DFT results

TlTe (I4/mcm), +2% biaxial strain in the (100) plane by PBE → cell parameter along the c axis 6.324 Å, D_calc 7.879 g cm⁻³, average nearest-neighbor distance ⟨dNN⟩ 3.296 Å, minimum first-shell distance around Tl 3.488 Å, longest center-to-vertex distance in the Tl coordination polyhedron 3.863 Å, out-of-plane strain ε⊥ for the (100) orientation -1.735 % [experiment: unstrained TlTe (tetragonal, I4/mcm): a = 12.94, c = 6.158 Å, density = 8.42 g/cm³]
La₂ScAlO₆ (I4/m, #87), -2% axial strain in the [100] direction by PBEsol → cell parameter along the c axis 7.891 Å, D_calc 6.308 g cm⁻³, average nearest-neighbor distance ⟨dNN⟩ 2.025 Å, minimum first-shell distance around O 1.892 Å, longest center-to-vertex distance in the O coordination polyhedron 2.061 Å, strain averaged over the two transverse directions 0.520 %
CdSnO₂ (P4mm, #99) by PBE+D3(BJ) (remark: doubtful) → cell parameter along the c axis 4.280 Å
YScInAlO₆ (R3, #146), +1.5% axial strain in the [11̄00] direction by PBE → cell parameter along the c axis 14.23 Å, D_calc 5.085 g cm⁻³, average nearest-neighbor distance ⟨dNN⟩ 2.024 Å, minimum first-shell distance around O 1.948 Å, longest center-to-vertex distance in the O coordination polyhedron 2.414 Å, strain averaged over the two transverse directions -0.521 %
B2NAs (P-6m2) by rev-vdW-DF2 (remark: doubtful) → cell parameter along the c axis 6.697 Å
TaTi₄C₅ (I4/mmm, #139), (100) plane strained biaxially by +0.8% by PBE → cell parameter along the c axis 21.96 Å, D_calc 6.808 g cm⁻³, average nearest-neighbor distance ⟨dNN⟩ 2.165 Å, minimum first-shell distance around Ti 2.136 Å, longest center-to-vertex distance in the Ti coordination polyhedron 2.264 Å, out-of-plane strain ε⊥ for the (100) orientation -0.434 %
Cs₄BiTaCl₁₂ (R3̄m, #166) by PBE (remark: doubtful) → cell parameter along the c axis 38.58 Å
CaMgNH (I4₁md, #109), (100) plane strained biaxially by -1.5% by PBE → cell parameter along the c axis 9.967 Å, D_calc 2.484 g cm⁻³, average nearest-neighbor distance ⟨dNN⟩ 2.201 Å, minimum first-shell distance around Ca 2.287 Å, longest center-to-vertex distance in the Ca coordination polyhedron 2.657 Å, out-of-plane strain ε⊥ for the (100) orientation 0.693 %
HfTa₂C₃ (I4/mmm, #139), -0.8% axial strain in the [100] direction by PBEsol → cell parameter along the c axis 13.47 Å, D_calc 14.15 g cm⁻³, average nearest-neighbor distance ⟨dNN⟩ 2.228 Å, minimum first-shell distance around Hf 2.241 Å, longest center-to-vertex distance in the Hf coordination polyhedron 2.273 Å, strain averaged over the two transverse directions 0.195 %
MgZn₄O₅ (I4̄m2, #119), (100) plane strained biaxially by -1.5% by PBE → cell parameter along the c axis 22.64 Å, D_calc 5.002 g cm⁻³, average nearest-neighbor distance ⟨dNN⟩ 1.987 Å, minimum first-shell distance around Zn 1.993 Å, longest center-to-vertex distance in the Zn coordination polyhedron 2.001 Å, out-of-plane strain ε⊥ for the (100) orientation 1.383 %
CrMoO₆ (P4mm, #99) by PBEsol (remark: doubtful) → cell parameter along the c axis 4.181 Å
ErNi₂Si₂ (I4/mmm, #139), (100) plane strained biaxially by +1.5% by PBEsol → cell parameter along the c axis 9.666 Å, D_calc 7.690 g cm⁻³, average nearest-neighbor distance ⟨dNN⟩ 2.422 Å, minimum first-shell distance around Ni 2.273 Å, longest center-to-vertex distance in the Ni coordination polyhedron 2.301 Å, out-of-plane strain ε⊥ for the (100) orientation -1.348 % [experiment: unstrained ErNi2Si2 (I4/mmm): a = 3.943, c = 9.543 Å (295 K, diffraction)]
Li₂ZnCdP₂ (P4̄m2, #115), +1% axial strain in the [100] direction by PBE → cell parameter along the c axis 5.933 Å, D_calc 3.990 g cm⁻³, average nearest-neighbor distance ⟨dNN⟩ 2.551 Å, minimum first-shell distance around Zn 2.508 Å, longest center-to-vertex distance in the Zn coordination polyhedron 2.527 Å, strain averaged over the two transverse directions -0.197 %
14H-silicon carbide, (101̄0) plane strained biaxially by +1.5% by PBEsol → cell parameter along the c axis 35.84 Å, D_calc 3.126 g cm⁻³, average nearest-neighbor distance ⟨dNN⟩ 1.894 Å, minimum first-shell distance around Si 1.893 Å, longest center-to-vertex distance in the Si coordination polyhedron 1.921 Å, out-of-plane strain ε⊥ for the (101̄0) orientation -0.517 % [experiment: unstrained SiC (P3m1): a = 3.08, c = 35.277 Å (diffraction); unstrained SiC (alpha, wurtzite, P63mc): density = 3.21 g/cm³ (300 K)]
TaSi₅C₅Sn (P3, #143), -3% axial strain in the [112̄0] direction by PBE → cell parameter along the c axis 5.110 Å, D_calc 5.635 g cm⁻³, average nearest-neighbor distance ⟨dNN⟩ 1.985 Å, minimum first-shell distance around Ta 2.487 Å, longest center-to-vertex distance in the Ta coordination polyhedron 2.581 Å, strain averaged over the two transverse directions 0.919 %
Au2BiScO4 (P-3m1), -0.75% biaxial strain in the (0001) plane by r2SCAN (remark: doubtful) → cell parameter along the c axis 12.53 Å